Computed values

[SevenNet-l3i5 (machine-learned potential)] SrScNi2Ga2 in P-3m1, #164: C44 = 15.02 GPa, polycrystalline Poisson's ratio ν (Hill average) = 0.369, longitudinal sound velocity vl (polycrystalline) = 4.041 km/s, polycrystalline shear wave velocity = 1.840 km/s, elastic-constant Debye temperature TD = 229.7 K
[PET-OMAD-S (machine-learned potential)] LuCdSn2 in P4/nmm, #129: C44 = 30.07 GPa, polycrystalline Poisson's ratio ν (Hill average) = 0.325, longitudinal sound velocity vl (polycrystalline) = 3.294 km/s, polycrystalline shear wave velocity = 1.677 km/s, elastic-constant Debye temperature TD = 195.6 K
[EAM (force field)] NiCu4 in I4/mmm, #139: C44 = 84.34 GPa, polycrystalline Poisson's ratio ν (Hill average) = 0.312, longitudinal sound velocity vl (polycrystalline) = 4.851 km/s, polycrystalline shear wave velocity = 2.538 km/s, elastic-constant Debye temperature TD = 372.8 K
[MACE-MPA-0 (machine-learned potential)] LaScAl2O6 in P-3m1, #164: C44 = 121.3 GPa, polycrystalline Poisson's ratio ν (Hill average) = 0.319, longitudinal sound velocity vl (polycrystalline) = 7.183 km/s, polycrystalline shear wave velocity = 3.706 km/s, elastic-constant Debye temperature TD = 539.5 K
[SevenNet-0 (machine-learned potential)] TaMo8 in I4/mmm, #139: C44 = 24.34 GPa, polycrystalline Poisson's ratio ν (Hill average) = 0.436, longitudinal sound velocity vl (polycrystalline) = 5.066 km/s, polycrystalline shear wave velocity = 1.704 km/s, elastic-constant Debye temperature TD = 228.1 K
[HSE06] BiGaSeO6 in P312: C44 = 77.70 GPa, polycrystalline Poisson's ratio ν (Hill average) = 0.300, longitudinal sound velocity vl (polycrystalline) = 6.065 km/s, polycrystalline shear wave velocity = 3.239 km/s, elastic-constant Debye temperature TD = 470.7 K
[SevenNet-l3i5 (machine-learned potential)] BaNbO3 in P63/mmc: C44 = 57.98 GPa, polycrystalline Poisson's ratio ν (Hill average) = 0.319, longitudinal sound velocity vl (polycrystalline) = 5.821 km/s, polycrystalline shear wave velocity = 3.004 km/s, elastic-constant Debye temperature TD = 408.1 K
[PET-OMat-S (machine-learned potential)] Cr2Cu5Ni in I4/mmm, #139: C44 = 73.25 GPa, polycrystalline Poisson's ratio ν (Hill average) = 0.347, longitudinal sound velocity vl (polycrystalline) = 4.771 km/s, polycrystalline shear wave velocity = 2.310 km/s, elastic-constant Debye temperature TD = 333.5 K
[MACE-MPA-0 (machine-learned potential)] Pt2Pd3 in I4/mmm, #139: C44 = 82.63 GPa, polycrystalline Poisson's ratio ν (Hill average) = 0.362, longitudinal sound velocity vl (polycrystalline) = 4.204 km/s, polycrystalline shear wave velocity = 1.956 km/s, elastic-constant Debye temperature TD = 263.3 K
[MACE-MPA-0 (machine-learned potential)] YSc3O6 in R-3, #148: C44 = 50.89 GPa, polycrystalline Poisson's ratio ν (Hill average) = 0.267, longitudinal sound velocity vl (polycrystalline) = 7.560 km/s, polycrystalline shear wave velocity = 4.260 km/s, elastic-constant Debye temperature TD = 592.0 K
[r²SCAN] HfNbAg in I4mm, #107, constrained to the HfZrAg lattice: C44 = 37.31 GPa
[SevenNet-0 (machine-learned potential)] RuIn3 in P4_2/mnm, #136: C44 = 15.00 GPa, polycrystalline Poisson's ratio ν (Hill average) = 0.401, longitudinal sound velocity vl (polycrystalline) = 3.396 km/s, polycrystalline shear wave velocity = 1.381 km/s, elastic-constant Debye temperature TD = 163.2 K [measured: Debye temperature 258 K (single crystal, calorimetric, specific heat)]
[MACE-MPA-0 (machine-learned potential)] In5Ga2Sb7 in R3m, #160: C44 = 16.28 GPa, polycrystalline Poisson's ratio ν (Hill average) = 0.306, empirical-model Hv = 2.873 GPa, longitudinal sound velocity vl (polycrystalline) = 3.546 km/s, polycrystalline shear wave velocity = 1.875 km/s, elastic-constant Debye temperature TD = 192.0 K
[PET-OMat-S (machine-learned potential)] HfTa2Fe3 in P4/mmm, #123: C44 = 61.59 GPa, polycrystalline Poisson's ratio ν (Hill average) = 0.344, longitudinal sound velocity vl (polycrystalline) = 4.572 km/s, polycrystalline shear wave velocity = 2.232 km/s, elastic-constant Debye temperature TD = 304.4 K
[MACE-MPA-0 (machine-learned potential)] Cd2Hg2ZnTe5 in I-4m2, #119: C44 = 19.83 GPa, polycrystalline Poisson's ratio ν (Hill average) = 0.330, longitudinal sound velocity vl (polycrystalline) = 2.983 km/s, polycrystalline shear wave velocity = 1.503 km/s, elastic-constant Debye temperature TD = 152.8 K
[PET-OMat-S (machine-learned potential)] Ba4MgIn3 in R-3m, #166: C44 = 9.44 GPa, polycrystalline Poisson's ratio ν (Hill average) = 0.281, longitudinal sound velocity vl (polycrystalline) = 2.760 km/s, polycrystalline shear wave velocity = 1.524 km/s, elastic-constant Debye temperature TD = 148.3 K
[MACE-MPA-0 (machine-learned potential)] Mg2ScTaO6 in R3: C44 = 87.12 GPa, polycrystalline Poisson's ratio ν (Hill average) = 0.267, longitudinal sound velocity vl (polycrystalline) = 7.098 km/s, polycrystalline shear wave velocity = 4.002 km/s, elastic-constant Debye temperature TD = 589.8 K
[SevenNet-0 (machine-learned potential)] FeCu8 in I4/mmm, #139: C44 = 56.10 GPa, polycrystalline Poisson's ratio ν (Hill average) = 0.363, longitudinal sound velocity vl (polycrystalline) = 4.572 km/s, polycrystalline shear wave velocity = 2.118 km/s, elastic-constant Debye temperature TD = 312.4 K
[PET-OMat-S (machine-learned potential)] NiCu3InBi in P3m1 (remark: doubtful: it relaxed to a cell whose proportions differ from the given one's by over 8%): C44 = 11.48 GPa, polycrystalline Poisson's ratio ν (Hill average) = 0.406, longitudinal sound velocity vl (polycrystalline) = 3.156 km/s, polycrystalline shear wave velocity = 1.257 km/s, elastic-constant Debye temperature TD = 165.7 K
[SevenNet-l3i5 (machine-learned potential)] VCoSi in R-3m, #166: C44 = 41.30 GPa, polycrystalline Poisson's ratio ν (Hill average) = 0.452, longitudinal sound velocity vl (polycrystalline) = 6.156 km/s, polycrystalline shear wave velocity = 1.818 km/s, elastic-constant Debye temperature TD = 258.9 K
[EAM (force field)] Fe9Co2Pt in P4/mmm: C44 = 127.2 GPa, polycrystalline Poisson's ratio ν (Hill average) = 0.319, longitudinal sound velocity vl (polycrystalline) = 5.598 km/s, polycrystalline shear wave velocity = 2.889 km/s, elastic-constant Debye temperature TD = 426.5 K
[EAM (force field)] AgNi in P4/mmm, #123: C44 = 58.61 GPa, polycrystalline Poisson's ratio ν (Hill average) = 0.366, longitudinal sound velocity vl (polycrystalline) = 4.316 km/s, polycrystalline shear wave velocity = 1.987 km/s, elastic-constant Debye temperature TD = 273.0 K
[MACE-MPA-0 (machine-learned potential)] ScHfCu4Ga2 in P4/mmm: C44 = 34.07 GPa, polycrystalline Poisson's ratio ν (Hill average) = 0.374, longitudinal sound velocity vl (polycrystalline) = 3.978 km/s, polycrystalline shear wave velocity = 1.787 km/s, elastic-constant Debye temperature TD = 241.9 K
[PBEsol] Pb4CdS3Se2 in I4/mmm, #139: C44 = 13.93 GPa, median energy of optical transitions = 2.660 eV, polycrystalline Poisson's ratio ν (Hill average) = 0.282, longitudinal sound velocity vl (polycrystalline) = 3.404 km/s, polycrystalline shear wave velocity = 1.875 km/s, elastic-constant Debye temperature TD = 210.3 K